Computed values

[HSE] CdF6He2Ti in Fm-3m, no. 225: theoretical minimum direct band gap = 7.136 eV
[r²SCAN+D3(BJ)] N2O2Pt in R-3m, no. 166 (remark: without LO-TO splitting): highest-frequency Γ mode without LO–TO splitting = 2502 cm⁻¹
[HSE] Al3Co4Mo in P4/mmm, no. 123: theoretical electronic band gap = 0.00 eV
[r²SCAN+rVV10] alpha-germanium monoselenide, uniaxial [010] strain of -0.5%: wavenumber of the lowest-lying optical phonon at the Brillouin zone centre (negative if imaginary) = 32.99 cm⁻¹
[MACE-MPA-0 (machine-learned potential)] Al3CuNiPt in P4mm, no. 99: modulus of rigidity (Hill average) = 43.63 GPa, Hill-averaged Young's modulus = 120.3 GPa, second-order elastic constant C11 = 190.5 GPa, second-order elastic constant C12 = 149.1 GPa, second-order elastic constant C13 = 157.9 GPa, second-order elastic constant C33 = 179.4 GPa
[HSE] Al4N2PSb in Pm, no. 6, uniaxial [001] strain of +1%: theoretical electronic band gap = 0.00 eV
[r²SCAN] CaCoH6Li in F-43m, no. 216: wavenumber of the lowest-lying optical phonon at the Brillouin zone centre (negative if imaginary) = 174.8 cm⁻¹, average electronic part of the relative permittivity = 3.967, polarization-averaged long-wavelength refractive index = 1.992, signed birefringence (nε − nω) = 0.000
[PET-OMat-S (machine-learned potential)] AuIn2Pd in P-3m1, no. 164: modulus of rigidity (Hill average) = 12.76 GPa, Hill-averaged Young's modulus = 36.10 GPa, second-order elastic constant C11 = 74.15 GPa, second-order elastic constant C12 = 67.34 GPa, second-order elastic constant C13 = 55.94 GPa, second-order elastic constant C33 = 150.9 GPa
[r²SCAN] InLiSb in P-3m1, no. 164: D_calc = 4.868 g/cm^3, avg. NN distance rNN = 2.832 Å, lattice parameter a = 4.547 Å, length of lattice vector c = 9.280 Å, average Sb-site bond length (7 nearest neighbors) = 2.877 Å
[DFT-LDA] Y3AsTe2 in P-3m1, +1.5% biaxial strain in the (0001) plane: electronic DOS in a window of about ±0.2 eV centered on the Fermi energy = 0.445 states/eV per atom, E(ε) − E(0) = 3.538 meV/atom, average in-plane stress (tensile positive) = 1.413 GPa
[optB88-vdW] C4HfSi3 in R3m, no. 160: theoretical minimum direct band gap = 1.424 eV
[r²SCAN] Ag2LiPdZr8 in I4/mmm, no. 139, under +3% shear between [100] and [001]: avg. NN distance rNN = 2.928 Å, shortest Zr–neighbor distance in the first coordination shell = 2.881 Å, maximum distance from Zr to its first-shell neighbors = 3.256 Å
[GGA-PBEsol] Nb2W in I4/mmm: V/N = 16.8 Å³/atom
[Stillinger-Weber (force field)] Cd3Se3TeZn in Cm, no. 8: wavenumber of the lowest-lying optical phonon at the Brillouin zone centre (negative if imaginary) = 65.53 cm⁻¹
[GGA-PBEsol] lithium tetraiodozincate (Li2ZnI4) in Cmmm, no. 65: V/N = 28.5 Å³/atom; vs experiment: Li2ZnI4 (Pnma): volume = 31.79 Å³/atom (diffraction)
[PBEsol+U] OVZr3 in Pm-3m, no. 221: B0 = 150 GPa
[MS-B86bl] CsSe4TlY2 in P-6m2, no. 187, ε = +1% along [0001], all other strain components zero: E(ε) − E(0) = 0.546 meV/atom, applied uniaxial stress (σ > 0 for tension) = 0.612 GPa
[r²SCAN] Al7Ca2Cu in P4mm, no. 99: D_calc = 2.791 g/cm^3, avg. NN distance rNN = 2.667 Å, lattice parameter a = 4.173 Å, length of lattice vector c = 11.36 Å, average Cu-site bond length (5 nearest neighbors) = 2.486 Å
[GGA-PBEsol] Sr2Sn4SbAs3 in Cm: E_f = -0.53 eV atom⁻¹
[r²SCAN] NiSrZn2 in R3m, no. 160, lattice parameters set to SrNiCu2 values: avg. NN distance rNN = 2.540 Å, average Zn-site bond length (6 nearest neighbors) = 2.453 Å
[r²SCAN] HgMg2S4Zn in R3m, no. 160 (remark: without LO-TO splitting): highest-frequency Γ mode without LO–TO splitting = 400 cm⁻¹
[HSE] Cd4SSe3 in Pm: V/N = 28.1 Å³/atom
[TASK] BrC2N2Rb in C2/m, no. 12, lattice parameters set to KC2N2Br values: theoretical electronic band gap = 6.57 eV
[HSE] BaHSBr in P63mc, on the lattice of BaHSI: theoretical minimum direct band gap = 4.988 eV
[r²SCAN+D3(BJ)] InK2O4Y in P2/m, no. 10 (remark: without LO-TO splitting): highest-frequency Γ mode without LO–TO splitting = 517 cm⁻¹
[mBEEF] Ge3IrLa in I4mm, no. 107: theoretical electronic band gap = 0.00 eV; vs experiment: band gap = 0 eV (a metal, no gap)
[optB88-vdW] AgIn2 in P6_3/mmc, no. 194: electronic DOS in a window of about ±0.2 eV centered on the Fermi energy = 0.369 states/eV per atom
[GGA-PBEsol] NaRbS4Sc2 in P-6m2, no. 187: static dielectric constant = 14.9
[GGA-PBEsol] BeTe2Zn in Pmn2_1, no. 31, uniaxial [001] strain of -1.2% (remark: without LO-TO splitting): highest-frequency Γ mode without LO–TO splitting = 488 cm⁻¹
[rVV10] ClF5O2W2 in C2/m, no. 12: V/N = 14.4 Å³/atom
[r²SCAN] B3GaInSb5 in Cm, no. 8: V/N = 22.9 Å³/atom
[GGA-PBEsol] Li2SeSnTe3Zn in Cm, no. 8: E_f = -0.57 eV atom⁻¹